DFT results

Crystal & Symmetry & System & Method & Remark & Theoretical E$_{g}$ [eV] & lab value \\
\hline
HfSnO$_{4}$ & P$\bar{4}$m2, no. 115 & - & PBE0@PBE & - & 4.09 & - \\
Cd$_{2}$SeTe & P3m1, no. 156 & - & WC & doubtful: the gap is so narrow that the bands may be crossed or inverted & 0.03 & - \\
orthorhombic KNbO$_{3}$ & - & +0.75% shear strain between [100] and [010] & PBE0 & - & 4.08 & - \\
NaSbTe2 & R-3m & +1.2% uniaxial strain along [0001] & HSE06@PBE & - & 1.20 & unstrained NaSbTe2 (alloy, Fm-3m): band gap = 0.47 eV \\
Ag$_{4}$CuAl$_{5}$ & P$\bar{6}$m2, no. 187 & -2.25% uniaxial strain along [0001] & DFT-LDA & - & 0.00 & - \\
In$_{2}$Al$_{3}$As$_{3}$Sb$_{2}$ & R3m, no. 160 & - & DFT (PBEsol) & - & 0.00 & - \\
Rb$_{6}$ClBr$_{5}$ & C2/m, no. 12 & -1% biaxial strain in the (100) plane & DFT (PBEsol) & - & 4.13 & - \\
SnGe$_{3}$Se$_{4}$ & C2/m, no. 12 & - & PBE0 & doubtful: the k-points may have missed a band edge, or a crossing of bands & 0.68 & - \\
Ag$_{6}$STeI$_{2}$ & C2, no. 5 & - & PBEsol+D3 & - & 0.27 & - \\
Ag$_{5}$CuGe$_{2}$ & Pm, no. 6 & on the lattice of Ag5CuSn2 & LAK & - & 0.00 & - \\
antifluorite Li2Te & Fm-3m & at 2 GPa & GW (G0W0 from PBEsol) & - & 3.46 & - \\
BaSe & Fm$\bar{3}$m, no. 225 & on the lattice of BaS & GW (G0W0 from PBE) & - & 2.81 & unstrained BaSe (NaCl type, Fm-3m): band gap = 3.42 eV (single crystal, 2 K, indirect, X conduction band to Gamma valence band) \\
WMoS$_{4}$ & P$\bar{6}$m2, no. 187 & +2.4% uniaxial strain along [11-20], other dimensions held & r²SCAN+rVV10 & - & 0.83 & unstrained WMoS4 (alloy, P63/mmc): band gap = 1.4 eV (photoluminescence at ambient conditions) \\
InAlN2 & P3m1 & - & rSCAN & - & 1.26 & Al0.5In0.5N (alloy, wurtzite, P63mc): optical gap = 2.56 eV (film, sputtered on sapphire, degenerate n-type 10^20-10^21 cm-3, Burstein-Moss shifted) \\
AuSn$_{2}$Sb$_{2}$ & C222, no. 21 & -2.25% uniaxial strain along [100] & PBEsol+D3(BJ) & - & 0.00 & - \\
PbMg$_{4}$SeTe$_{4}$ & R3m, no. 160 & - & HSE06 hybrid DFT & - & 1.96 & - \\
stibnite-type Bi$_{2}$S$_{3}$ & - & -1.2% biaxial strain in the (001) plane & HSE06 hybrid DFT & - & 1.97 & unstrained Bi2S3 (orthorhombic, Pnma): band gap = 1.3 eV \\
Sn$_{2}$ZrTiO$_{6}$ & Pmm2, no. 25 & +3% uniaxial strain along [010] & DFT (PBEsol) & - & 1.43 & - \\
MgB2Br8 & P-3m1 & - & PBEsol+D3 & - & 2.04 & - \\
BaSrZr$_{2}$O$_{6}$ & P4/mmm, no. 123 & - & DFT (PBE) & - & 3.19 & - \\
HfN & P6$_{3}$/mmc, no. 194 & - & PW91 & - & 0.00 & HfN (Fm-3m): band gap = 0 eV (a metal, no gap) \\
WMoSe$_{4}$ & Pmmn, no. 59 & - & PBE0 & - & 1.98 & Mo0.5W0.5Se2 (monolayer, P63/mmc): optical gap = 1.57 eV (monolayer, 300 K, photoluminescence) \\
Ba$_{2}$ZrRuO$_{6}$ & Fm$\bar{3}$m, no. 225 & - & DFT (PBEsol) & - & 0.00 & - \\
GaAlAsSb & R3m, no. 160 & - & r²SCAN+D3(BJ) & - & 0.86 & - \\